crystal & space group & case & method & remark & result & lab value \\
\hline
BaCu2InS4 & I222 & - & PET-OMat-S (machine-learned potential) & - & bulk modulus 54 GPa & - \\
Ag$_{2}$RbFrTe$_{2}$ & P$\bar{3}$m1, trigonal & - & HSE06 hybrid DFT & - & calculated smallest direct gap 1.201 eV & - \\
TaNaOCl$_{4}$ & C2, monoclinic & - & rVV10 & - & bulk modulus 25 GPa & - \\
Lu$_{2}$S & P6$_{3}$mc, hexagonal & - & DFT-LDA & - & formation energy -1.35 eV/atom & - \\
Nb$_{3}$Se$_{2}$Te$_{4}$ & P3m1, trigonal & at 4 GPa & rev-vdW-DF2 & - & density of states within about 0.2 eV of the Fermi level 0.975 states/eV per atom & - \\
Ti$_{2}$Zr$_{2}$GeSi & P4mm, tetragonal & - & SOGGA & - & density of states within about 0.2 eV of the Fermi level 0.856 states/eV per atom & - \\
Ge$_{2}$BO$_{3}$Br & P321, trigonal & - & DFT (PBEsol) & without LO-TO splitting & highest zone-center phonon frequency 1195 cm-1 & - \\
Pd$_{5}$Pt & Cmmm, orthorhombic & - & mBEEF & - & calculated band gap 0.00 eV & - \\
InAuMg & F$\bar{4}$3m, cubic & fixed MgPtIn cell & optPBE-vdW & - & density of states within about 0.2 eV of the Fermi level 0.387 states/eV per atom; mean Fermi velocity 10.81 10⁵ m/s & - \\
Mg$_{4}$CsP$_{3}$ & P4/mmm, tetragonal & - & PET-OMat-S (machine-learned potential) & - & volume 25.6 Å³/atom & - \\
PbSrC$_{4}$N$_{4}$S$_{4}$ & C2, monoclinic & - & BEEF-vdW & - & volume 20.5 Å³/atom & - \\
Sn$_{2}$ZrHfAs$_{2}$ & P4mm, tetragonal & - & LAK & - & density of states within about 0.2 eV of the Fermi level 0.428 states/eV per atom & - \\
SnK$_{2}$BaS$_{2}$Se$_{2}$ & C2, monoclinic & - & DFT (PBEsol) & doubtful & hole mass (harmonic mean over directions) 0.804 m_e & - \\
Ga$_{5}$P$_{4}$Sb & Imm2, orthorhombic & -0.5% (100) biaxial strain & HSE06 hybrid DFT & - & longest distance from Sb to its first shell of neighbours 2.606 Å; strain normal to the (100) plane 0.260 % & - \\
Al$_{5}$P$_{3}$AsSb & R3m, rhombohedral & - & HSE06 hybrid DFT & - & calculated band gap 0.72 eV & - \\
KLiCu2Br4 & I222 & +1% uniaxial strain along [010] & CHGNet 0.3.0 (machine-learned potential) & without LO-TO splitting & highest zone-center phonon frequency 276 cm-1 & - \\
LaFe2Ge2 & I4/mmm & -0.8% uniaxial strain along [100] & r2SCAN+SOC & - & calculated band gap 0.00 eV & unstrained LaFe2Ge2 (I4/mmm): band gap 0 eV (a metal, no gap) \\
YScCTe & P-3m1 & - & DFT (PBEsol) & - & volume 19.6 Å³/atom & - \\
ZnMgGeO$_{4}$ & Cmc2$_{1}$, orthorhombic & - & r2SCAN+D3(BJ) & doubtful: it includes the strain energy of another functional's geometry & energy of mixing from Mg2GeO4 and Zn2GeO4 in the Cmc21 structure 0.987 meV/atom & - \\
Rh$_{2}$RuTi$_{3}$ & P4/mmm, tetragonal & - & WC & - & density of states within about 0.2 eV of the Fermi level 1.014 states/eV per atom & - \\
AgPdSc$_{2}$ & Immm, orthorhombic & - & HSE06 hybrid DFT & - & density of states within about 0.4 eV of the Fermi level 0.577 states/eV per atom & - \\
half-Heusler BiNiY & - & - & PET-OMAD-S (machine-learned potential) & - & bulk modulus 87 GPa & - \\
Ge$_{5}$Sn$_{3}$ & R3m, rhombohedral & - & DFT (PBEsol) & - & lowest optical phonon at the zone centre (negative if imaginary) 36.50 cm⁻¹ & - \\
InAl3 & Cmmm & - & r2SCAN meta-GGA & - & density 4.388 g/cm³; mean distance to the nearest neighbour 2.914 Å; lattice constant a 5.938 Å; lattice constant b 8.563 Å; lattice constant c 2.914 Å; mean distance from the In site to its 12 nearest neighbours 2.970 Å & - \\